| Crystal | Space group | Functional | Remark | Result | experimental value |
|---|---|---|---|---|---|
| calcite-type CoCO₃ | - | DFT (r2SCAN) | - | maximum magnetic moment on an individual atom 2.59 μ_B; μ_0M 0.00 T; energy change from FM to the most stable non-FM ordering -11 meV per magnetic atom | saturation magnetisation = 0.0603 T (in the basal plane, spontaneous weak ferromagnetic moment of canted antiferromagnet, not sublattice saturation) |
| MnInO₃ | P6₃/mmc, No. 194 | DFT (r2SCAN) | the magnetic order is undecided | maximum magnetic moment on an individual atom 3.13 μ_B; μ_0M 0.00 T | MnInO3 (P63cm): ordered moment = 3.25 μB (for Mn, at 1.5 K, by neutron diffraction, on a powder) |
| Tl₂MnSiTe₄ | I4̄2m, No. 121 | r²SCAN+rVV10 | - | maximum magnetic moment on an individual atom 4.38 μ_B; μ_0M 0.00 T; energy change from FM to the most stable non-FM ordering -18 meV per magnetic atom | - |
| full-Heusler Cu₂MnSn | - | DFT (PBEsol) | - | maximum magnetic moment on an individual atom 3.55 μ_B; μ_0M 0.77 T; unsigned degree of spin polarisation at E_F 32 %; energy change from FM to the most stable non-FM ordering 78 meV per magnetic atom | ordered moment = 4.1 μB (Heusler, for Mn), saturation moment per atom = 1.02 μB (printed as average moment per Mn atom) |
| A15 V₃Pd | - | DFT (r2SCAN) | - | maximum magnetic moment on an individual atom 0.91 μ_B; μ_0M 0.00 T; unsigned degree of spin polarisation at E_F 0.00 %; energy change from FM to the most stable non-FM ordering -36 meV per magnetic atom | - |
| Ba₆Ni₅O₁₅ | R32, No. 155 | r²SCAN+U | the magnetic order is undecided | maximum magnetic moment on an individual atom 1.69 μ_B; μ_0M 0.06 T; energy change from FM to the most stable non-FM ordering 0.0 meV per magnetic atom | - |
| GeMoO₄ | I4₁md, No. 109 | DFT (r2SCAN) | - | maximum magnetic moment on an individual atom 1.09 μ_B; μ_0M 0.37 T; energy change from FM to the most stable non-FM ordering 9 meV per magnetic atom | - |
| Ni₂MnGa | I4/mmm, No. 139 | DFT (r2SCAN) | - | maximum magnetic moment on an individual atom 3.62 μ_B; μ_0M 1.15 T; unsigned degree of spin polarisation at E_F 2 %; energy change from FM to the most stable non-FM ordering 59 meV per magnetic atom | Ni2MnGa (Heusler, Fm-3m): saturation magnetisation = 0.603 T (290 K); Ni2MnGa (phase not stated): ordered moment = 2.8 μB (for Mn, 100 K, polarised neutron diffraction) |